{"formula": "GeSi3", "sg": "P2/m", "case": "-2.4% biaxial strain in the (100) plane, other dimensions held", "xc": "GFN1-xTB (tight binding)", "frequency of the lowest Γ-point optical mode (negative values denote imaginary frequencies) [cm-1]": 61.43}
{"formula": "monoclinic Pb3Se2Te", "sg": "C2/m", "case": "C2/m ordering", "xc": "MACE-MPA-0 (machine-learned potential)", "formation energy [eV per atom]": -0.52}
{"formula": "TiMoMn2", "sg": "Fm-3m", "xc": "GGA-PBE", "D(E) averaged from about 0.2 eV below to about 0.2 eV above EF [states/eV per atom]": 0.359, "Fermi velocity averaged over the Fermi surface [10⁵ m/s]": 3.465, "GH [GPa]": 108.6, "E_Hill [GPa]": 281.5, "c11 [GPa]": 447.1, "c12 [GPa]": 121.3}
{"formula": "hexagonal ordered Ta0.2Nb0.8N", "sg": "P-6m2", "xc": "MACE-MPA-0 (machine-learned potential)", "atomic volume [Å^3/atom]": 10.9}
{"formula": "rhombohedral VInC2", "sg": "R3m", "case": "+3% equibiaxial strain in (11-20)", "xc": "PET-OMAD-S (machine-learned potential)", "strain energy [meV per atom]": 16.56, "mean in-plane stress σ∥ (positive = tensile) [GPa]": 6.164}
{"formula": "Mg4SeTe3", "sg": "P3m1", "xc": "GGA-PBE", "remark": "without LO-TO splitting", "highest Γ-point phonon frequency [cm-1]": 294}
{"formula": "fluorite-type LuH2", "case": "+1% equibiaxial strain in (111)", "xc": "GGA-PBEsol", "D(E) averaged from about 0.2 eV below to about 0.2 eV above EF [states/eV per atom]": 0.194, "Fermi velocity averaged over the Fermi surface [10⁵ m/s]": 7.142, "strain energy [meV per atom]": 1.246, "mean in-plane stress σ∥ (positive = tensile) [GPa]": 2.242}
{"formula": "B2 W0.5Mo0.5", "case": "uniaxial strain ε = -4.5% along [111]", "xc": "LDA (VWN)", "D(E) averaged from about 0.2 eV below to about 0.2 eV above EF [states/eV per atom]": 0.527}
{"formula": "YInN2", "sg": "R-3m", "xc": "DFT-LDA", "conduction-band effective mass [m₀]": 0.20}
{"formula": "double perovskite MoZnBa2O6", "xc": "RPBE", "atomic volume [Å^3/atom]": 14.1}
{"formula": "monoclinic SnMoTe4", "sg": "P2/m", "xc": "optB88-vdW", "formation energy [eV per atom]": -0.05}
{"formula": "monoclinic ordered Na0.5Li0.5C", "sg": "C2/c", "case": "+1.5% biaxial strain parallel to (001), zero out-of-plane strain", "xc": "GGA-PBE", "strain energy [meV per atom]": 1.411, "mean in-plane stress σ∥ (positive = tensile) [GPa]": 1.174}
{"formula": "cuprite-type Ag2O", "xc": "PBEsol+SOC", "remark": "without LO-TO splitting", "highest Γ-point phonon frequency [cm-1]": 563, "expt.": "highest zone-centre phonon 540 cm⁻¹ (powder, 300 K, far-infrared absorption)"}
{"formula": "rhodochrosite (MnCO3)", "sg": "R-3c", "case": "-2% equibiaxial strain in (0001)", "xc": "GGA-PBE", "atomic volume [Å^3/atom]": 10.3, "expt.": "unstrained MnCO3 (R-3c): volume 10.29 Å³/atom (295 K, diffraction)"}
{"formula": "orthorhombic GeSi2S6", "sg": "C222", "xc": "GGA-PBE", "calculated band gap Eg [eV]": 1.26}
{"formula": "orthorhombic Sb3B5N8", "sg": "Pmm2", "xc": "r2SCAN+rVV10", "remark": "doubtful: it includes the strain energy of another functional's geometry", "formation energy [eV per atom]": 0.01}
{"formula": "trigonal AlGaBN3", "sg": "P3m1", "xc": "r2SCAN meta-GGA", "conduction-band effective mass [m₀]": 0.40}
{"formula": "MoFeB2", "sg": "I41md", "xc": "WC", "D(E) averaged from about 0.2 eV below to about 0.2 eV above EF [states/eV per atom]": 0.470, "degree of spin polarisation around EF [%]": -25.85, "maximum local spin moment [Bohr magnetons]": 1.686}
{"formula": "orthorhombic PAsO4", "sg": "Pnma", "case": "-3% equibiaxial strain in (100)", "xc": "r2SCAN+D3(BJ)", "maximum first-shell bond length around phosphorus [Å]": 1.563, "ε⊥ (normal to the (100) plane) [%]": 2.978}
{"formula": "PbBr2", "case": "2D sheet", "xc": "GGA-PBEsol", "average in-plane Young's modulus of the sheet [N/m]": 14.11}
{"formula": "MgZn3O4", "sg": "Amm2", "xc": "GGA-PBE", "atomic volume [Å^3/atom]": 12.9}
{"formula": "rocksalt YAs", "sg": "Fm-3m", "xc": "TPSS", "atomic volume [Å^3/atom]": 24.6, "expt.": "volume 24.21 Å³/atom (diffraction)"}
{"formula": "tetragonal LiAsSe2", "sg": "P4/mmm", "xc": "PET-MAD-S 1.6 (machine-learned potential)", "atomic volume [Å^3/atom]": 19.6, "expt.": "LiAsSe2 (Cc): volume 21.74 Å³/atom (100 K, diffraction)"}
{"formula": "monoclinic ordered CdS0.1Se0.9", "sg": "Cm", "case": "sheared by +3% between the [010] and [100] axes", "xc": "GGA-PBEsol", "average distance from each atom to its closest neighbor [Å]": 2.608, "shortest S–neighbor distance in the first coordination shell [Å]": 2.532, "maximum first-shell bond length around sulfur [Å]": 2.565}